With rev-vdW-DF2, we obtain for As2 B3 In1 N2 [P3m1] a volume of 13 Å³ per atom. With DFT-r2SCAN, we obtain for ordered Sn₀.₂₅Ge₀.₅Si₀.₂₅O₂ [C2/m] a volume of 10 Å³ per atom. With PBE+D3, we obtain for O3 Pb1 Rb2 [Cmcm] a volume of 21 Å³ per atom. Experimentally, O3 Pb1 Rb2 (Cmc21) has a volume of 20.34 Å³/atom (diffraction). Calculations on ordered Sn₀.₅Si₀.₅O₂ [Cmmm] with DFT-r2SCAN yield a volume of 10 Å³ per atom.